Computed values

Crystal	Space group	System	experiment	Method	Remark	Result
cubic Li$_2$S	-	-	-	DFT-LDA	-	Poisson's ratio (Hill) 0.188; polycrystalline longitudinal sound velocity 7.317 km s⁻¹; transverse wave speed c$_T$ in a polycrystalline solid 4.534 km s⁻¹; Θ$_D$ (elastic) 612.0 K
fcc Au	-	(001) biaxial strain, ε = -1%	unstrained Au (Fm-3m): resistivity = 2.3 μΩ cm (bonding wire), resistivity = 2.3 μΩ cm (298 K), electron–phonon coupling constant = 0.13 (femtosecond pump-probe reflectivity)	DFT (PBEsol)	-	e-ph resistivity at 300 K (I ∥ ab) 2.357 uOhm cm; ρ$_c$ (phonon-limited, 300 K) 2.407 uOhm cm; e-ph coupling constant 0.164; mean free path l$_e$ of conduction electrons at 300 K 36.60 nm
Na3As-type Na$_3$P	-	-	-	DFT (PBE)	-	directionally averaged hole effective mass (harmonic mean) 0.251 mₑ
AlAgTi$_2$	P3m1	-	-	DFT (PBEsol)	-	in-plane ρλ product 16.61 10⁻¹⁶ Ω m²; out-of-plane (c-axis) ρλ product 100.8 10⁻¹⁶ Ω m²; Poisson's ratio (Hill) 0.288; polycrystalline longitudinal sound velocity 5.764 km s⁻¹; transverse wave speed c$_T$ in a polycrystalline solid 3.146 km s⁻¹; Θ$_D$ (elastic) 411.1 K
B$_4$As$_3$N	P$\bar{4}$3m	-	-	PET-OMAD-S (machine-learned potential)	-	V/N 11.5 Å³ per atom
AgAu	P4/mmm	-	-	PET-OMAD-S (machine-learned potential)	-	B$_0$ 135 GPa
zinc blende Si$_{0.5}$Ge$_{0.5}$	-	at 2 gigapascals	-	mBJ	-	directionally averaged hole effective mass (harmonic mean) 0.195 mₑ
Nb$_2$C	P$\bar{3}$m1	-	Nb2C (hcp, P63/mmc): resistivity = 65 μΩ cm (298 K)	DFT (r2SCAN)	-	e-ph resistivity at 300 K (I ∥ ab) 24.51 uOhm cm; ρ$_c$ (phonon-limited, 300 K) 20.34 uOhm cm; e-ph coupling constant 0.206; mean free path l$_e$ of conduction electrons at 300 K 13.00 nm
ZnCd3O4	Pm-3m	-	-	DFT (PBEsol)	-	V/N 12.4 Å³ per atom
SiO2	I41/amd	-	-	rigid-ion Morse (force field)	doubtful: it relaxed to a cell whose proportions differ from the given one's by over 8%	energy relative to the rutile phase 12.84 meV atom⁻¹
zincite (ZnO)	-	at 12 gigapascals	ZnO (P63mc) at ambient pressure: volume = 11.90 Å³/atom (298 K, diffraction)	DFT-LDA	-	V/N 10.7 Å³ per atom
MoW3	Fm-3m	-	-	WC	doubtful: it includes the strain energy of another functional's geometry	alloy formation energy referenced to the Im$\bar{3}$m phases of molybdenum and tungsten -4.057 meV atom⁻¹
ordered Sr$_{0.25}$Ca$_{0.75}$O	Pm$\bar{3}$m	-	-	DFT (PBEsol)	-	B$_0$ 109 GPa
ordered Ta$_{0.5}$Nb$_{0.5}$C	P$\bar{4}$m2	-	-	DFT (r2SCAN)	-	DOS within ~0.2 eV of E$_F$ 0.376 states/eV per atom; avg. Fermi velocity v$_F$ 6.563 10⁵ m/s; modulus of rigidity (Hill average) 84.05 GPa; Hill-averaged Young's modulus 224.3 GPa; c$_{11}$ 342.8 GPa; c$_{12}$ 161.1 GPa
sphalerite-type CdTe	-	-	band gap = 1.5 eV (zinc blende)	DFT (PBE)	-	calculated E$_g$ (direct) 0.574 eV
ordered AlSb$_{0.5}$P$_{0.5}$	P$\bar{4}$m2	-	-	DFT (PBEsol)	-	V/N 24.4 Å³ per atom
AlIn2N2P	I-4m2	-	-	revTPSS	-	V/N 16.3 Å³ per atom
ordered Sr$_{1.5}$Ca$_{0.5}$ZnN$_2$	Amm2	-	-	DFT-LDA	-	energy of mixing ΔE$_{mix}$ (reference states: Ca$_2$ZnN$_2$ and Sr$_2$ZnN$_2$, both in space group I4/mmm) 20.80 meV atom⁻¹
L12 Pt$_3$Sc	Pm$\bar{3}$m	under uniaxial strain of +4.5% in the [001] direction	-	DFT-LDA	-	lowest ω$_{opt}$(Γ) (< 0 if imaginary) 110.9 1/cm
AlNaGe	P4/nmm	-	-	DFT (PBE)	doubtful: it includes the strain energy of another functional's geometry	formation enthalpy -0.19 eV/atom
Ge$_2$SiC	P$\bar{4}$m2	-	-	r2SCAN+rVV10	-	DOS within ~0.2 eV of E$_F$ 0.043 states/eV per atom
MgZnO2	R-3m	+1.5% biaxial strain in the (0001) plane	-	r2SCAN+D3(BJ)	-	ΔE vs. the undeformed cell 4.804 meV atom⁻¹; half-trace of the in-plane stress tensor (compression negative) 5.518 GPa
face-centered cubic Ir	-	-	Ir (Fm-3m): product of resistivity and mean free path = 3.8 10⁻¹⁶ Ω m² (film, 295 K, by Fuchs' model, Fuchs-Sondheimer fit of resistivity against thickness)	DFT (PBE)	-	DOS within ~0.2 eV of E$_F$ 0.949 states/eV per atom; avg. Fermi velocity v$_F$ 7.753 10⁵ m/s; isotropically averaged Drude plasma energy 10.46 eV; (ρλ)_avg over directions 3.736 10⁻¹⁶ Ω m²
CsHgBr3	Pm-3m	-	-	DFT (PBEsol)	-	lowest ω$_{opt}$(Γ) (< 0 if imaginary) 28.42 1/cm